LDA predicts that MgCd2S2Te (P3m1) (+4.5% biaxial strain in the (0001) plane, other dimensions held) has an energy relative to the unstrained cell of 36.69 meV/atom and a mean in-plane stress, positive in tension of 4.755 GPa.

PBEsol predicts that monoclinic Ca3Al2GaSi2TaO14 (No. 5) has a mean electron effective mass of 0.97 m_e.

LDA gives trigonal HfTiSe2Te2 (No. 156) (on the lattice of HfZrSe2Te2) a density of states within about 0.2 eV of the Fermi level of 0.366 states/eV per atom.

r2SCAN gives tetragonal PtRhIn2 (No. 123) a formation energy of -0.49 eV/atom.

r2SCAN predicts that tetragonal WNbGeSi3 (No. 123) has a volume of 14.4 Å³/atom.

MVS gives rhombohedral GeSe (No. 166) (on the lattice of GeTe) a calculated smallest direct gap of 0.731 eV. Experiment gives unstrained GeSe (Pnma) a smallest direct gap of 1.15 eV (single crystal, room-temperature absorption).

HSE06 gives NiCo2Al3 (P4/mmm) a lowest optical phonon at the zone centre (negative if imaginary) of 152.6 cm⁻¹.

LDA gives Cd2HgZnTe4 (P3m1) (+6.75% shear strain between [0001] and [11-20]) a calculated smallest direct gap of 0.240 eV.

rVV10 predicts that ZrNb2ReS8 (P3m1) (-0.8% biaxial strain in the (0001) plane) (remark: doubtful: the cells may be in different spin or electronic states, so their differences needn't come from the stated change) has a net magnetic moment of 0.07 μB/atom.

r2SCAN+rVV10 predicts that trigonal Hf3Pt2SSe9 (No. 156) (+0.5% uniaxial strain along [1-100]) has a calculated smallest direct gap of 1.213 eV.

PBE0 predicts that monoclinic BiSbTe3 (No. 11) has a calculated band gap of 1.44 eV.

EV93 gives wurtzite CdS a calculated smallest direct gap of 1.882 eV. Experiment gives it a band gap of 2.42 eV (wurtzite, at Γ).